When VNb3Ta2N6 (space group #187) is calculated with DFT-r2SCAN, the ΔHf is -1.25 eV atom⁻¹.

When Ga7P5As2 (space group #160) is calculated with DFT-PBEsol, the shear sound speed (polycrystalline) is 3.326 km/s and the Debye temperature (elastic) is 399.3 K.

When BiSc3SeTe5 (space group #8) is calculated with r2SCAN+rVV10, the computed VBM–CBM gap is 0.90 eV.

We ran r2SCAN+D3(BJ)-ATM on Ga2Al3NPAs3 (space group #8) and found that its ΔHf is -0.51 eV atom⁻¹.

When Al3InAs2Sb2 (space group #160) is calculated with DFT-PBEsol (remark: without LO-TO splitting), the top zone-centre optical mode is 355 1/cm.

When AlNb (space group #12) is calculated with PBEsol+DMFT, the max. long-lived d moment (PM state) is 0.108 Bohr magnetons, the instantaneous d-shell moment (maximum over sites) is 1.719 Bohr magnetons and the mass enhancement m*/m is 1.100.

We ran DFT-r2SCAN on theta-alumina (space group #12) (+0.8% uniaxial deformation along [100]) (remark: without LO-TO splitting) and found that its top zone-centre optical mode is 848 1/cm. In experiments on unstrained Al2O3 (corundum, R-3c), the highest zone-centre phonon is 751 cm⁻¹ (ceramic, Raman backscattering).

When Ir2Ti6Ta3Hf (space group #160) is calculated with DFT-PBEsol, the volume is 16.5 Å³ per atom.

When Li4Cs2Br5Cl (space group #121) (under 0.5 GPa) is calculated with r2SCAN0, the computed lowest direct band-gap energy E_dir is 7.034 eV.

We ran optB88-vdW on cubic boron phosphide (-1.6% uniaxial deformation along [001]) and found that its volume is 11.9 Å³ per atom. When unstrained BP (F-43m) is measured, the volume is 11.77 Å³/atom (diffraction).

When AgAu2W (space group #123) is calculated with PET-MAD-S 1.6 (machine-learned potential), the bulk modulus B is 142 GPa.

We ran DFT-HSE06 on alpha-rhombohedral boron (under 2.5 GPa) and found that its computed lowest direct band-gap energy E_dir is 2.477 eV. As measured, B (amorphous) has a smallest direct gap of 2.08 eV (298 K, onset of direct absorption, tentative assignment, 0.37 um film, optical absorption).